{"formula": "MoO4W", "sg": "P21", "xc": "r2SCAN", "width of the transparency window above the lowest plasmon [eV]": 0.00, "photon-energy span of the hyperbolic band [eV]": 0.00, "chroma C*": 30, "color coordinate L*": 60, "a*": 17, "CIELAB b*": 25}
{"formula": "FeNiP2S2", "sg": "P21/c", "xc": "r2SCAN", "total magnetic moment per atom [μB/atom]": 0.0}
{"formula": "SrIn2P2", "sg": "P63/mmc", "xc": "r2SCAN", "average electron effective mass [mₑ]": 0.11}
{"formula": "MoAlB4", "sg": "P6/mmm", "xc": "r2SCAN", "total magnetic moment per atom [μB/atom]": 0.0}
{"formula": "Al16Ir7Sc6", "sg": "Fm-3m", "xc": "r²SCAN, for the best-conducting or the mean polarisation", "remark": "above a zero of ε1 at 0.26 eV that is too damped to count", "ħω_p of the lowest plasmon (most conductive polarisation or polarisation average) [eV]": 18.72}
{"formula": "INbO2", "sg": "Ama2", "xc": "vdW-DF-cx", "mass per unit volume [g/cm^3]": 5.47, "formation energy with respect to competing phases [meV per atom]": -24}
{"formula": "Na4Sb(PO4)3", "sg": "R32", "xc": "r²SCAN+rVV10", "remark": "without LO-TO splitting", "highest phonon wavenumber at q = 0 (without LO–TO splitting) [cm-1]": 1249}
{"formula": "1T-Sc2CCl2", "sg": "P-3m1", "xc": "HSE06", "calculated E_gap [eV]": 1.6}
{"formula": "KCrHfS4", "sg": "P2/m", "xc": "r2SCAN", "V/N [Å³ per atom]": 24}
{"formula": "BiO4P", "sg": "C2", "xc": "HSE06", "calculated minimum direct energy gap [eV]": 5.07}
{"formula": "SrZnOS", "sg": "P63mc", "xc": "HSE06", "calculated E_gap [eV]": 3.8}
{"formula": "infinite-layer FeO2Sr", "sg": "P4/mmm", "xc": "r2SCAN", "V/N [Å³ per atom]": 14, "expt.": "volume = 13.84 Å³/atom (diffraction)"}
{"formula": "Cs2Sb2Sn", "sg": "Ibam", "case": "temperature: 300", "xc": "Boltzmann equation in PET-MAD, on a structure that the potential relaxed and DFT didn't", "average lattice thermal conductivity at 300 K from the Boltzmann transport equation with a machine-learned potential [W/(m·K)]": 0.65, "MLIP-BTE lattice thermal conductivity κ_L in the best-conducting direction at 300 K [W/(m·K)]": 1.06, "lattice thermal conductivity along the least conductive direction at 300 K (BTE, machine-learned potential) [W/(m·K)]": 0.39, "κ_ph anisotropy ratio (max/min, 300 K, MLFF + BTE)": 2.73, "orientation-averaged phonon thermal conductivity at 300 K excluding phonon-isotope scattering (BTE with MLIP force constants) [W/(m·K)]": 0.66, "phonon ⟨Γ/ω⟩ at 300 K (MLIP, BTE) [%]": 2.9}
{"formula": "CdZr", "sg": "P4/mmm", "xc": "PBEsol", "E_f [eV/atom]": -0.2}
{"formula": "AsMgNi", "sg": "F-43m", "xc": "phonons alone in PBEsol, at 300 K", "electron mean free path λ (300 K) [nm]": 6.5}
{"formula": "C3Co2N6", "sg": "R-3c", "case": "compare: elements", "xc": "LDA", "V_LDA [Å³ per atom]": 9.14, "LDA-calculated formation enthalpy ΔH_f at 0 K [eV/atom]": 0.018}
{"formula": "Br3GeLi", "sg": "R3c", "xc": "r²SCAN+rVV10", "shear modulus μ [GPa]": 7.1, "elastic modulus (E) [GPa]": 18.2}
{"formula": "NO4Pr", "sg": "Pcca", "xc": "HSE06", "remark": "4f levels left out", "calculated E_gap [eV]": 4.5}
{"formula": "In2Te3", "sg": "R-3c", "xc": "r²SCAN+rVV10", "calculated E_gap [eV]": 0.0, "expt.": "In2Te3 (α, cubic, F-43m): band gap = 1.02 eV"}
{"formula": "Li3PbPd4", "sg": "Cmmm", "xc": "r2SCAN", "E_f [eV/atom]": -0.4}
{"formula": "Rh2TiGa", "sg": "Fm-3m", "xc": "r2SCAN", "V/N [Å³ per atom]": 14}
{"formula": "FeHfTe", "sg": "F-43m", "xc": "r2SCAN", "total magnetic moment per atom [μB/atom]": 0.0}
{"formula": "CoTe2", "sg": "P-3m1", "xc": "r2SCAN", "ω_log (r2SCAN) [meV]": 10.8, "clean-limit London penetration depth (r2SCAN) [nm]": 54, "intrinsic coherence length ξ_0 from r²SCAN [nm]": 814, "λ_ep⟨(ħω)²⟩ with the r²SCAN functional [meV²]": 117}
{"formula": "In2LiMg2", "sg": "Cmmm", "xc": "r2SCAN", "integrated solar absorptance A_sol of an optically flat surface [%]": 20, "−ε_1/ε_2 at 300 nm": 2.30, "spectral reflectance at 300 nm [%]": 78, "T_vis (daylight, 10 nm thick film) [%]": 19, "reflectance difference between polarizations at 300 nm [points]": 8, "ratio of the second-largest to the largest principal plasma energy": 0.94}
{"formula": "Cs2MoSe4", "sg": "Pnma", "xc": "r²SCAN, of the electrons alone, at long wavelengths", "birefringence": 0.075, "index of refraction (n)": 2.187}
{"formula": "Na5CaSnSb", "sg": "P-6m2", "xc": "r²SCAN+rVV10 with independent particles and r²SCAN+rVV10's gap, at long wavelengths", "long-wavelength birefringence in the independent-particle approximation": 0.177, "independent-particle refractive index in the long-wavelength limit": 3.34}
{"formula": "BaLi2Se4Ti", "sg": "I-42m", "xc": "r2SCAN", "mass per unit volume [g/cm^3]": 4.06, "formation energy with respect to competing phases [meV per atom]": 24, "cohesive energy (E_coh) [eV/atom]": 4.12}
{"formula": "BiBr2O2Y", "sg": "Pmma", "xc": "r²SCAN+rVV10", "dimensionless Fröhlich parameter α (electrons)": 2.51, "large electron polaron binding energy [meV]": 88.8, "Fröhlich coupling constant for holes": 3.29, "Fröhlich polaron binding energy for holes [meV]": 117.7, "total (electronic + ionic) dielectric constant used for polaron modeling": 20.2, "mean longitudinal optical phonon energy ħω_LO [meV]": 35}
{"formula": "F16PbSn5Zr", "sg": "Cc", "xc": "r²SCAN+rVV10", "calculated E_gap [eV]": 4.3}
{"formula": "PbTeTh", "sg": "P4/nmm", "xc": "PBEsol", "ρ(300 K) for 8 nm × 8 nm wire [μΩ-cm]": 32.8}
{"formula": "FeGaSe4Tl2", "sg": "I-42m", "xc": "r²SCAN+rVV10", "maximum eigenvalue of the hole effective-mass tensor [mₑ]": 4.00, "VB1–VB2 splitting at the VBM [eV]": 0.20, "closest approach in energy of the next band to the lowest conduction band in the vicinity of the CBM [eV]": 0.17, "minimum energy spacing between the highest and second-highest valence bands near the band edge [eV]": 0.11}
{"formula": "As4CdGa2Si", "sg": "I-42m", "xc": "r2SCAN", "average electron effective mass [mₑ]": 0.07}